Simulation summary

Hf6VSiC4 in P-6m2, No. 187 / DFT (r2SCAN) / atomic volume: 15 Å³ per atom
SnGeSi6 in R3m, No. 160, at 2 GPa / GFN1-xTB (tight binding) / atomic volume: 23 Å³ per atom
TlVOF3 in P21, No. 4 / PBE+U / atomic volume: 16 Å³ per atom
Sr2HfZrO6 in P4/m, No. 83 / DFT (PBE) / atomic volume: 14 Å³ per atom
Fe2Co5 in I4/mmm, No. 139 / PET-OMat-S (machine-learned potential) / atomic volume: 11 Å³ per atom
HfV3O8 in Pm / DFT (PBEsol) / atomic volume: 16 Å³ per atom
zinc(II) selenide in P63/mmc, No. 194 / r2SCAN+D3(BJ) / atomic volume: 19 Å³ per atom [observed: ZnSe (F-43m): volume = 22.76 Å³/atom (diffraction)]
TaV2MoO6 in R3, No. 146, uniaxial [0001] strain of +0.5% / CHGNet 0.3.0 (machine-learned potential) (remark: doubtful: it relaxed to a cell whose proportions differ from the given one's by over 8%) / atomic volume: 12 Å³ per atom
Si5C4Ge in Imm2, No. 44 / TPSS / atomic volume: 12 Å³ per atom
ZrTa2VN4 in Cmmm, No. 65, at 3 GPa / DFT (r2SCAN) / atomic volume: 10 Å³ per atom
zinc-blende SiGe, -1.2% equibiaxial strain in (110) / DFT (PBE) / atomic volume: 22 Å³ per atom
MgZn3O4 in P3m1, No. 156, at 6 GPa / rigid-ion Morse (force field) / atomic volume: 11 Å³ per atom